formula & space group & case & measured & functional & remark & result \\
\hline
TiSeTe & Pm & - & - & PBE+D3(BJ) & - & electronic density of states near the Fermi level (within about 0.4 eV) 0.456 states/eV per atom \\
bismuth selenoiodide & Pnma & - & volume = 32.34 Å³/atom (293 K, diffraction) & r2SCAN+rVV10 & - & average volume per atom 33.1 Å³ per atom \\
rock-salt hafnium nitride & - & - & C44 = 150 GPa (295 K, neutron scattering), Poisson's ratio = 0.25 (cubic), Debye temperature = 421 K (B1, calorimetric, computed per mole of metal atoms, not per mole of all atoms, low-temperature specific heat) & LDA & - & elastic tensor component C$_{44}$ 127.2 GPa; Poisson's ratio (Voigt–Reuss–Hill average) 0.259; polycrystalline longitudinal elastic wave velocity v$_{l}$ 6.176 km/s; transverse sound velocity v$_{t}$ of the polycrystalline aggregate 3.523 km/s; θ$_{D}$ from elastic constants 522.3 K \\
ordered Mg$_{0.5}$Zn$_{0.5}$SnO$_{3}$ & R3 & +3.6% (0001) biaxial strain, out-of-plane dimension fixed & - & PBEsol & - & hole eff. mass (directional harmonic avg.) 2.135 m_e; average in-plane stress (σ$_{xx}$ + σ$_{yy}$)/2 (tensile > 0) 12.97 GPa \\
Zr$_{2}$VRu$_{3}$Si$_{3}$ & Amm2 & - & - & BLYP & - & net spin moment 0.12 μB per atom \\
Be$_{3}$ZnTe$_{4}$ & R3m & - & - & PBEsol & - & lowest optical-branch frequency at the BZ center (negative for an imaginary mode) 43.50 cm⁻¹; mean clamped-ion dielectric constant 7.864; directionally averaged long-wavelength refractive index 2.804; birefringence n$_{∥}$ − n$_{⊥}$ relative to the optic axis 0.018 \\
iron & Im$\bar{3}$m & - & a = 2.87 Å (approximate), density = 7.87 g/cm³ (α) & LDA & - & a-axis length 2.751 Å; ρ$_{calc}$ 8.905 g cm⁻³; mean NN distance 2.383 Å \\
ordered W$_{0.75}$Mo$_{0.25}$O$_{3}$ & I4mm & (001) plane strained biaxially by +1% & - & PBEsol & - & a-axis length 7.600 Å; cell length c 7.813 Å; ρ$_{calc}$ 6.178 g cm⁻³; mean NN distance 1.837 Å; shortest center-to-vertex distance in the W coordination polyhedron 1.759 Å; longest W–X distance (X = first-shell neighbor) 1.917 Å \\
SiO2 & Imma & -0.8% biaxial strain in the (100) plane & - & PBE & - & lowest optical-branch frequency at the BZ center (negative for an imaginary mode) -80.09 cm⁻¹ \\
LaPdCu$_{4}$ & R3m & - & - & PET-OMat-S (machine-learned potential) & - & average volume per atom 16.3 Å³ per atom \\
YLuSi$_{2}$O$_{7}$ & C2 & - & - & r²SCAN & - & electron effective mass m* 0.51 m_e \\
Y$_{2}$CuS$_{4}$ & I4/mmm & - & - & PBE & doubtful: it includes the strain energy of another functional's geometry & formation enthalpy -1.30 eV atom⁻¹ \\
ordered Hf$_{0.5}$Zr$_{0.5}$Si & Pmc2$_{1}$ & +2.4% shear, axes [001] and [010] & - & PBEsol & - & electronic density of states near the Fermi level (within about 0.2 eV) 0.256 states/eV per atom \\
ZrSi2O6 & C222 & -2.4% biaxial strain in the (001) plane & - & LDA & doubtful & hole eff. mass (directional harmonic avg.) 1.879 m_e \\
BO2N & - & sheet, +1% uniaxial strain in its plane, at right angles to a shortest lattice vector & - & PBEsol & - & elastic strain energy 0.454 meV/atom; uniaxial stress (tension positive) 1.323 N/m \\
ordered AlSe$_{0.5}$S$_{0.5}$ & P$\bar{6}$m2 & - & - & r2SCAN+rVV10 & - & electron effective mass m* 0.51 m_e \\
wurtzite aluminum phosphide & - & - & AlP (zinc blende, F-43m): band gap = 2.43 eV (298 K) & WC & - & theoretical VBM–CBM gap 1.83 eV \\
NbW$_{3}$O$_{8}$ & P2/m & - & - & PBEsol & - & formation enthalpy -2.16 eV atom⁻¹ \\
diamond cubic silicon & Fd$\bar{3}$m & - & volume = 20.02 Å³/atom (diffraction) & optB86b-vdW & - & average volume per atom 20.3 Å³ per atom \\
ordered Hf$_{0.5}$Ti$_{0.5}$N & C2/m & - & - & vdW-DF-cx & - & formation enthalpy -2.08 eV atom⁻¹ \\
GeS & R3m & - & - & PBEsol & doubtful; without LO-TO splitting & ω$_{max}$(Γ) 139 cm⁻¹ \\
NaAuBr3 & C2/m & - & - & PBE & - & a-axis length 12.07 Å; b lattice parameter 7.770 Å; cell length c 7.480 Å; ρ$_{calc}$ 4.728 g cm⁻³; mean NN distance 2.586 Å; conventional unit cell angle β 113.0 degrees \\
ordered Ge$_{0.25}$Si$_{0.75}$O$_{2}$ & C2/m & at a pressure of 6 GPa & - & HSE06@PBE & - & theoretical lowest direct bandgap 6.209 eV \\
PdPtNi6 & Pmm2 & - & - & PBEsol & - & ρ$_{calc}$ 11.69 g cm⁻³; mean NN distance 2.486 Å; a-axis length 4.153 Å; b lattice parameter 5.075 Å; cell length c 4.405 Å; mean Pd-site bond distance (CN = 12) 2.553 Å \\